Computed values

| Compound | Space group | System | Functional | Remark | Result | experimental value |
|---|---|---|---|---|---|---|
| Y3ScAg4 | Im-3m | - | PBEsol | - | volume 22.1 Å³/atom | - |
| SBr | Aea2 | at 2 GPa | LDA | doubtful: it relaxed to a cell whose proportions differ from the given one's by over 8%; without LO-TO splitting | highest zone-center phonon frequency 555 cm-1 | - |
| Cu2CdSnSe2Te2 | Fmm2 | - | PET-OMAD-S (machine-learned potential) | - | volume 26.7 Å³/atom | - |
| CaAgBi | F-43m | - | PBEsol | - | longitudinal speed of sound in a polycrystal 3.392 km/s; transverse speed of sound in a polycrystal 1.851 km/s; elastic Debye temperature 205.2 K | CaAgBi (P63mc): Debye temperature 185 K (single crystal, calorimetric, low-temperature Cp/T fit with T^3 and T^5 terms) |